Simulation summary

Task: estimate the PBE0 result for Ba₈Sr₂₃RhO₃₂ in Pmmm (remark: the magnetic order is undecided).
Answer: largest site-resolved magnetic moment 0.74 Bohr magnetons and spontaneous magnetization 0.01 T

Task: estimate the DFT (r2SCAN) result for CaNi47Cu16 in I4/mmm.
Answer: largest site-resolved magnetic moment 0.70 Bohr magnetons, spontaneous magnetization 0.44 T, magnitude of the spin polarization at the Fermi level 59 % and energy change from FM to the most stable non-FM ordering 14 meV per magnetic atom

Q: What does DFT (r2SCAN) give for Y10Sn3Te3 in P-62m?
A: The largest site-resolved magnetic moment is 0.30 Bohr magnetons, the spontaneous magnetization is 0.08 T, the magnitude of the spin polarization at the Fermi level is 1 % and the energy change from FM to the most stable non-FM ordering is 8 meV per magnetic atom.

Q: What does DFT (r2SCAN) give for HfTiN in P4/nmm?
A: The largest site-resolved magnetic moment is 0.41 Bohr magnetons, the spontaneous magnetization is 0.00 T, the magnitude of the spin polarization at the Fermi level is 0.00 % and the energy change from FM to the most stable non-FM ordering is -9 meV per magnetic atom.

Task: estimate the DFT (r2SCAN) result for Ti₅P₃ in P6₃/mcm (remark: the magnetic order is undecided).
Answer: largest site-resolved magnetic moment 0.23 Bohr magnetons, spontaneous magnetization 0.10 T, magnitude of the spin polarization at the Fermi level 22 % and energy change from FM to the most stable non-FM ordering 1 meV per magnetic atom

Task: estimate the r2SCAN+rVV10 result for CaNi₃RhC in P6/mmm (remark: the magnetic order is undecided).
Answer: largest site-resolved magnetic moment 0.40 Bohr magnetons, spontaneous magnetization 0.00 T, magnitude of the spin polarization at the Fermi level 0.00 % and energy change from FM to the most stable non-FM ordering -4 meV per magnetic atom

Q: What does DFT (r2SCAN) give for Ce₃Ni₂Ge₇ in Cmmm?
A: The largest site-resolved magnetic moment is 0.93 Bohr magnetons, the spontaneous magnetization is 0.00 T, the magnitude of the spin polarization at the Fermi level is 0.00 % and the energy change from FM to the most stable non-FM ordering is -26 meV per magnetic atom.

Q: What does DFT (r2SCAN) give for V₃N₂ in P6₃/mmc (remark: the magnetic order is undecided)?
A: The largest site-resolved magnetic moment is 0.50 Bohr magnetons, the spontaneous magnetization is 0.00 T, the magnitude of the spin polarization at the Fermi level is 0.00 % and the energy change from FM to the most stable non-FM ordering is -2 meV per magnetic atom.

Q: What does DFT (r2SCAN) give for Ta2NbSe2S4 in Cm?
A: The largest site-resolved magnetic moment is 0.55 Bohr magnetons, the spontaneous magnetization is 0.00 T, the magnitude of the spin polarization at the Fermi level is 0.00 % and the energy change from FM to the most stable non-FM ordering is -16 meV per magnetic atom.

Q: What does DFT (r2SCAN) give for YSc₂Te in Cmcm?
A: The largest site-resolved magnetic moment is 0.20 Bohr magnetons, the spontaneous magnetization is 0.11 T, the magnitude of the spin polarization at the Fermi level is 7 % and the energy change from FM to the most stable non-FM ordering is 4 meV per magnetic atom.

Q: What does r2SCAN+U give for CoSb₂O₆ in P3̄1m?
A: The largest site-resolved magnetic moment is 2.69 Bohr magnetons, the spontaneous magnetization is 0.00 T and the energy change from FM to the most stable non-FM ordering is -5 meV per magnetic atom.
Experiment gives CoSb2O6 (P42/mnm) an ordered moment of 3.3 μB (powder, for Co, neutron diffraction).

Q: What does DFT (r2SCAN) give for Na₆Sr₁₈InRu₅O₃₆ in P3̄ (remark: the magnetic order is undecided)?
A: The largest site-resolved magnetic moment is 1.47 Bohr magnetons, the spontaneous magnetization is 0.16 T and the magnitude of the spin polarization at the Fermi level is 100 %.

Task: estimate the r2SCAN+rVV10 result for ZrCd₇Zn₈Sn₁₆Sb₃₂ in P4̄ (remark: the magnetic order is undecided).
Answer: largest site-resolved magnetic moment 0.74 Bohr magnetons, spontaneous magnetization 0.00 T, magnitude of the spin polarization at the Fermi level 0.00 % and energy change from FM to the most stable non-FM ordering -1 meV per magnetic atom

Q: What does DFT (r2SCAN) give for Ag₈Pt(BC₄N₄)₇(CN)₄ in P1 (remark: the magnetic order is undecided)?
A: The largest site-resolved magnetic moment is 0.30 Bohr magnetons, the spontaneous magnetization is 0.01 T and the energy change from FM to the most stable non-FM ordering is 0.0 meV per magnetic atom.

Task: estimate the r2SCAN+U result for Sr₇Cu₁₆CoO₂₄ in P1 (remark: the magnetic order is undecided).
Answer: largest site-resolved magnetic moment 2.57 Bohr magnetons and spontaneous magnetization 0.06 T

Q: What does r2SCAN+U give for Cu8PdAl15O32 in C2/m (remark: the magnetic order is undecided)?
A: The largest site-resolved magnetic moment is 0.70 Bohr magnetons, the spontaneous magnetization is 0.15 T, the magnitude of the spin polarization at the Fermi level is 100 % and the energy change from FM to the most stable non-FM ordering is 3 meV per magnetic atom.

Task: estimate the r2SCAN+U result for HfVO₄ in C2/m (remark: the magnetic order is undecided).
Answer: largest site-resolved magnetic moment 0.74 Bohr magnetons, spontaneous magnetization 0.15 T and energy change from FM to the most stable non-FM ordering 0.0 meV per magnetic atom

Task: estimate the r2SCANh result for Ba₁₆Mn₇CrO₃₂ in C2/m (remark: the magnetic order is undecided).
Answer: largest site-resolved magnetic moment 2.56 Bohr magnetons and spontaneous magnetization 0.01 T

Q: What does DFT (r2SCAN) give for Ho3NiSi2 in Pnma (remark: 4f moments left out; the magnetic order is undecided)?
A: The largest site-resolved magnetic moment is 0.08 Bohr magnetons, the spontaneous magnetization is 0.07 T and the magnitude of the spin polarization at the Fermi level is 7 %.

Q: What does hybrid DFT (HSE06) give for Mn₂CrO₅ in P1̄?
A: The largest site-resolved magnetic moment is 3.22 Bohr magnetons and the spontaneous magnetization is 0.59 T.

Q: What does DFT (r2SCAN) give for La₅Si₃ in I4/mcm?
A: The largest site-resolved magnetic moment is 0.35 Bohr magnetons, the spontaneous magnetization is 0.05 T, the magnitude of the spin polarization at the Fermi level is 43 % and the energy change from FM to the most stable non-FM ordering is 40 meV per magnetic atom.

Q: What does DFT (r2SCAN) give for Zr2CH in P3m1?
A: The largest site-resolved magnetic moment is 0.11 Bohr magnetons, the spontaneous magnetization is 0.14 T and the magnitude of the spin polarization at the Fermi level is 66 %.

Task: estimate the DFT (r2SCAN) result for Bi₃IrO₇ in Cmcm (remark: the magnetic order is undecided).
Answer: largest site-resolved magnetic moment 0.29 Bohr magnetons, spontaneous magnetization 0.06 T, magnitude of the spin polarization at the Fermi level 14 % and energy change from FM to the most stable non-FM ordering -1 meV per magnetic atom

Q: What does r2SCAN+rVV10 give for Pr₂Zn₂I in P6₃/mmc (remark: 4f moments left out)?
A: The largest site-resolved magnetic moment is 0.16 Bohr magnetons, the spontaneous magnetization is 0.00 T, the magnitude of the spin polarization at the Fermi level is 0.00 % and the energy change from FM to the most stable non-FM ordering is -6 meV per magnetic atom.

Q: What does r2SCAN+U give for braunite Mn₇SiO₁₂?
A: The largest site-resolved magnetic moment is 4.21 Bohr magnetons, the spontaneous magnetization is 1.61 T and the energy change from FM to the most stable non-FM ordering is 17 meV per magnetic atom.

Task: estimate the DFT (r2SCAN) result for Mn2CoAl in F-43m.
Answer: largest site-resolved magnetic moment 3.38 Bohr magnetons, spontaneous magnetization 0.46 T, magnitude of the spin polarization at the Fermi level 70 % and energy change from FM to the most stable non-FM ordering -111 meV per magnetic atom
Experimentally, Mn2CoAl (F-43m) has a saturation moment per atom of 0.5 μB (inverse Heusler).

Task: estimate the DFT (r2SCAN) result for CaNi₂O₃(O₂) in Pmmn.
Answer: largest site-resolved magnetic moment 0.81 Bohr magnetons, spontaneous magnetization 0.00 T and energy change from FM to the most stable non-FM ordering -24 meV per magnetic atom

Q: What does r2SCAN+U give for Bi2FeO6 in P42/mnm?
A: The largest site-resolved magnetic moment is 3.97 Bohr magnetons, the spontaneous magnetization is 0.44 T, the magnitude of the spin polarization at the Fermi level is 57 % and the energy change from FM to the most stable non-FM ordering is 6 meV per magnetic atom.

Q: What does r2SCAN+U+rVV10 give for CrV(P₂O₇)₂ in P1 (remark: the magnetic order is undecided)?
A: The largest site-resolved magnetic moment is 2.40 Bohr magnetons, the spontaneous magnetization is 0.14 T and the energy change from FM to the most stable non-FM ordering is 1 meV per magnetic atom.

Q: What does r2SCAN+rVV10 give for CrTi₃S₈ in R3̄m (remark: the magnetic order is undecided)?
A: The largest site-resolved magnetic moment is 2.48 Bohr magnetons, the spontaneous magnetization is 0.00 T, the magnitude of the spin polarization at the Fermi level is 0.00 % and the energy change from FM to the most stable non-FM ordering is -1 meV per magnetic atom.

Task: estimate the r2SCAN+rVV10 result for Gd₅N in R3̄m.
Answer: largest site-resolved magnetic moment 7.72 Bohr magnetons, spontaneous magnetization 0.62 T, magnitude of the spin polarization at the Fermi level 37 % and energy change from FM to the most stable non-FM ordering -37 meV per magnetic atom

Q: What does DFT (r2SCAN) give for Fe8Co in R-3?
A: The largest site-resolved magnetic moment is 2.82 Bohr magnetons, the spontaneous magnetization is 2.56 T, the magnitude of the spin polarization at the Fermi level is 64 % and the energy change from FM to the most stable non-FM ordering is 279 meV per magnetic atom.